First-principles data

According to LDA, In4P2AsSb (Pm) (+1.5% uniaxial strain along [001], other dimensions held) has a theoretical band gap of 0.0 eV. At the r²SCAN level, InO4SrV (I4mm) (under an applied pressure of 5 GPa) shows a theoretical band gap of 0.0 eV. At the GGA-PBE level, ordered W0.75Mo0.25 (P2/m) ((100) in-plane biaxial strain of -1.6%) shows a theoretical band gap of 0.0 eV. According to r²SCAN, Ca2Mg2OF6 (Pmmn) has a theoretical band gap of 5.3 eV. At the HSE06@PBE level, rutile O2Sn (applied [100]–[001] shear of +3.6%) shows a theoretical band gap of 2.7 eV. In experiments on O2Sn (P42/mnm), the band gap is 3.6 eV (n-type). At the HSE level, PtSiZr (F-43m) shows a theoretical band gap of 1.7 eV. At the GW (G₀W₀@PBEsol) level, marcasite-type FeSe2 (Pnnm) (remark: doubtful: the k-points may have missed a band edge, or a crossing of bands) shows a theoretical band gap of 0.7 eV. When FeSe2 (Pnnm) is measured, the band gap is 0.9 eV. According to GGA-PBEsol, Al2GaSb3 (P3m1) ((10-10) in-plane biaxial strain of +2.4%) has a theoretical band gap of 0.2 eV. At the rev-vdW-DF2 level, B2 AlNi shows a theoretical band gap of 0.0 eV. Experiment gives it a band gap of 0 eV (CsCl structure, metallic, no gap). According to HSE06@PBE, Cl5Cs3Zn (I4/mcm) (uniaxial [100] strain of +0.5%) has a theoretical band gap of 5.9 eV. According to B3PW91, Ge3SeSnTe3 (Cm) has a theoretical band gap of 1.0 eV. At the GW (G₀W₀@PBE) level, GaIn2O6Sc (R3) shows a theoretical band gap of 4.1 eV. According to HSE06@PBE, Li2NbO6Ta (R3) (-2.25% (11-20) biaxial strain, out-of-plane dimension fixed) has a theoretical band gap of 5.6 eV. According to GGA-PBEsol, Al5GaN8Y2 (P4/mmm) has a theoretical band gap of 1.8 eV. At the HSE06@PBE level, PdPtSSe3 (P21) (+3% uniaxial deformation along [010], cell otherwise fixed) shows a theoretical band gap of 0.9 eV. According to r2SCANh, SSeSn (P3m1) ((0001) in-plane biaxial strain of -1.6%) has a theoretical band gap of 1.0 eV. In the lab, SSeSn (alloy, P-3m1) shows a band gap of 1.59 eV (nanostructure, diffuse reflectance). At the r²SCAN level, ordered PdGe0.125Si0.875 (Pm) shows a theoretical band gap of 0.0 eV. At the GGA-PBEsol level, AlLuO3 (P21/m) shows a theoretical band gap of 3.7 eV. At the LDA level, InSnTe2 (P4/mmm) ((001) in-plane biaxial strain of -0.5%) shows a theoretical band gap of 0.0 eV. According to PBE0@PBE, BeO (F-43m) (-1.6% biaxial strain in the (111) plane) has a theoretical band gap of 9.4 eV. When unstrained BeO (P63mc) is measured, the band gap is 10.6 eV. At the GW (G₀W₀@PBE) level, cubic HfO2 shows a theoretical band gap of 5.3 eV. Measurements on HfO2 (phase not stated) find a band gap of 6.0 eV (gate oxide). At the r²SCAN level, TiZrSe4 (R-3m) (at 10 GPa) shows a theoretical band gap of 0.0 eV. At the LDA level, PdPtSi2 (Pmn21) (-3% uniaxial deformation along [100], cell otherwise fixed) shows a theoretical band gap of 0.0 eV. At the HSE06@PBE level, ordered W0.75Mo0.25O3 (Pmm2) ((001) in-plane biaxial strain of +2.25%) shows a theoretical band gap of 1.9 eV.